DFT results

strontium tin fluoride (SrSnF6) (P312) was studied in WC, where its min. optical phonon freq. at Γ (imag. as negative) equals 56.24 cm^-1.
Within PET-OMAD-S (machine-learned potential), SiO2 (I41/amd) is found to have a c44 of 160.3 GPa, a νH of 0.224, a longitudinal acoustic velocity (polycrystalline average) of 10.66 km s⁻¹, a shear sound speed (polycrystalline) of 6.360 km s⁻¹ and a Debye characteristic temperature from elastic data of 1022 K. Measurements on SiO2 (amorphous) find a Poisson's ratio of 0.17 (glass) and a longitudinal speed of sound of 5.95 km/s. Measurements on SiO2 (amorphous, fused quartz) find a transverse speed of sound of 3765 m/s (293 K). Measurements on SiO2 (quartz, P3121) find a Debye temperature of 570 K (298 K, from elastic constants, from room-temperature elastic constants).
the Co-Pd-Ni compound CoPd3Ni4 (P4/mmm) was studied in DFT (PBEsol), where its magnetic moment equals 0.68 μB per atom.
CuLaOS (P4/nmm) was studied in DFT (PBEsol), where its volume equals 16.2 Å³ per atom. Experiment gives it a volume of 17.00 Å³/atom (diffraction).
Within r2SCAN meta-GGA, titanium tin carbide (TiSn3C4) (P3m1) is found to have a volume of 15.4 Å³ per atom.
the Mg-Au-Sn compound MgAu2Sn (Pm) was studied in r2SCAN meta-GGA, where its E_form equals -0.32 eV atom⁻¹.
Hf2S2Se4V (P3m1) (in the unit cell of Hf2ZrS2Se4) was studied in r²SCAN+D3(BJ), where its magnetic moment equals 0.11 μB per atom.
PSi (R3m) was studied in M06-SX, where its calculated minimum vertical band gap equals 2.821 eV. Measurements on PSi (Cmc21) find a band gap of 1.71 eV.
Within SG4, sodium lithium strontium phosphide (Na2Li2SrP2) (R-3m) is found to have an E_form of -0.63 eV atom⁻¹.
the Ba-Ag-In-Ga compound BaAgInGa2 (Imm2) was studied in LAK (remark: doubtful: it includes the strain energy of another functional's geometry), where its E_form equals -0.35 eV atom⁻¹.
Within r2SCAN meta-GGA, LaN2OTa (Ima2) is found to have an E_form of -2.25 eV atom⁻¹.
Within DFT (PBEsol), magnesium cadmium mercury telluride (MgCd2HgTe4) (Amm2) is found to have an E_form of -0.43 eV atom⁻¹.
Within DFT (PBEsol), Cs2Mg2PBi (P4mm) is found to have a min. optical phonon freq. at Γ (imag. as negative) of 49.17 cm^-1.
O2Ti-II (Pbcn) (uniaxial [010] strain of +2.4%) was studied in Buckingham (force field), where its volume equals 10.1 Å³ per atom. Experiment gives unstrained O2Ti (P42/mnm) a volume of 10.39 Å³/atom (300 K, diffraction).
Within r²SCAN+rVV10, PtNi (R-3m) (-0.5% biaxial strain in the (11-20) plane) is found to have a calculated energy band gap of 0.00 eV. When unstrained Pt0.5Ni0.5 (alloy, disordered fcc, Fm-3m) is measured, the band gap is 0 eV (a metal, no gap).
Within mBEEF, calcium copper oxide (Ca2CuO3) (Immm) (uniaxial [001] strain of +1.5%) is found to have a density of electronic states g(E) within roughly 0.2 eV on either side of the Fermi level of 0.120 states/eV per atom.
Within OFR2, hexagonal WC (P-6m2) (-1.5% biaxial strain in the (11-20) plane) is found to have a volume of 10.2 Å³ per atom. Experimentally, unstrained WC (P-6m2) has a volume of 10.32 Å³/atom (diffraction).
Within HSE06+D3(BJ), InS3Sb (Cmc21) is found to have an E_form of -0.55 eV atom⁻¹.
Within SG4, Al3InP3Sb (Pmm2) is found to have an E_form of -0.26 eV atom⁻¹.
Within DFT (PBEsol), RbIn2TlSe4 (P-6m2) (remark: without LO-TO splitting) is found to have a highest optical phonon frequency at Γ of 201 cm^-1.
Within HSE06 hybrid DFT, lithium thallium zirconium fluoride (LiTlZrF6) (P312) (in the unit cell of LiTlTiF6) is found to have a calculated minimum vertical band gap of 6.744 eV.
Within r2SCAN meta-GGA, Sc2IrCu (Fm-3m) is found to have an E_form of -0.76 eV atom⁻¹.
Within rigid-ion Morse (force field), Ge2MgO8Zn3 (Cm) is found to have a volume of 9.5 Å³ per atom.
Within DFT-LDA, indium gallium antimonide (InGaSb2) (R3m) (remark: doubtful: it includes the strain energy of another functional's geometry) is found to have an E_form of -0.08 eV atom⁻¹.